DFT results

formula	space group	case	theory	remark	result	observed
S1 Se1 W1	P-3m1, trigonal	-	PBE+D3(BJ)	-	bulk modulus B 62 GPa	-
Mo3 Se1 Te7 W1	P3m1, trigonal	-	rev-vdW-DF2	-	volume per atom 24.7 Å³ per atom	-
Cd2HgSe3	Imm2	-	Stillinger-Weber (force field)	-	bulk modulus B 53 GPa	-
Al1 Ga1 In2 Sb4	P3m1, trigonal	ε_biax = -2.4% in the (11-20) plane	SevenNet-0 (machine-learned potential)	-	volume per atom 32.5 Å³ per atom	-
Hf1 O4 Zr1	C2/m, monoclinic	-	PET-OMat-S (machine-learned potential)	-	softest optical mode frequency at q = 0 (negative if unstable) 68.06 cm-1	-
TiGeO4	Cmmm	at 7.5 GPa	PBEsol	-	softest optical mode frequency at q = 0 (negative if unstable) 119.6 cm-1	-
Mg1 Se2 Zn1	R3m, rhombohedral	-	PET-OMAD-S (machine-learned potential)	without LO-TO splitting	highest optical phonon frequency at Γ 289 cm-1	-
calcite-type ZnCO3	-	uniaxial strain ε = -2.4% along [0001]	PBEsol	-	a 4.690 Å; unit-cell edge length c 14.52 Å; D_calc 4.515 g/cm³; mean distance to the closest neighbouring atom 1.454 Å; min. C–1NN distance 1.293 Å; longest C–neighbour distance in the first coordination sphere 1.293 Å	unstrained ZnCO3 (smithsonite, R-3c): a = 4.66, c = 14.99 Å; unstrained ZnCO3 (trigonal, R-3c): density 4398 kg/m³, or 4.398 g/cm³ (298 K)
NbSn3S8	P-6m2	-	PBE+D3(BJ)	-	volume per atom 21.0 Å³ per atom	-
Hf1 Nb3 S8	Cmmm, orthorhombic	-	PBEsol	-	DOS within ~0.4 eV of EF 0.517 states/eV per atom	-
hexagonal TaB2	-	-	MACE-MPA-0 (machine-learned potential)	-	softest optical mode frequency at q = 0 (negative if unstable) 386.8 cm-1	-
Gd4Pd4Ga2Si	C2/c	-	PBE+U	-	maximum spin magnetic moment on a single atom 6.980 Bohr magnetons	-
BiSbTe3	-	sheet, -1.5% biaxial strain in its plane	PBEsol	without LO-TO splitting	highest optical phonon frequency at Γ 177 cm-1	-
C1 Mo1 N5 Nb5	P3m1, trigonal	at 8 GPa	SevenNet-l3i5 (machine-learned potential)	-	volume per atom 10.7 Å³ per atom	-
C2 Si1 Ti1	R3m, rhombohedral	-	r2SCAN	doubtful: it includes the strain energy of another functional's geometry	formation energy per atom -0.23 eV atom⁻¹	-
Ge2 Si1 Sn1	P-4m2, tetragonal	-	PBE	-	a 4.160 Å; unit-cell edge length c 5.931 Å; D_calc 4.726 g/cm³; mean distance to the closest neighbouring atom 2.515 Å	-
SnZnO2	R3m	-	PBEsol	-	volume per atom 14.4 Å³ per atom	-
Au2 P3	C2/m, monoclinic	at 4.5 GPa	PBE	-	calculated bandgap 0.00 eV	-
Al1 Cu1 O12 Sb4	P2/m, monoclinic	-	PBE	-	net magnetization 0.01 μB per atom	-
As1 B1 Ga1 Sb1	R3m, rhombohedral	-	PET-OMat-S (machine-learned potential)	-	bulk modulus B 74 GPa	-
tetragonal BaTiO3	-	-	PBEsol+U	-	volume per atom 12.8 Å³ per atom	volume 12.81 Å³/atom (298 K, diffraction)
Mo1 Nb1 Se4	-	atomically thin sheet	PW91	-	DOS within ~0.2 eV of EF 0.665 states/eV per atom	-
Mn6 Ni16 P7	Fm-3m, cubic	-	PBE	-	a 10.96 Å	a = 11.031 Å (diffraction)
Mg1 Pb2 S1 Se2	Immm, orthorhombic	ε_biax = +2% in the (010) plane	PBE0@PBE	-	calculated direct band gap 2.119 eV	-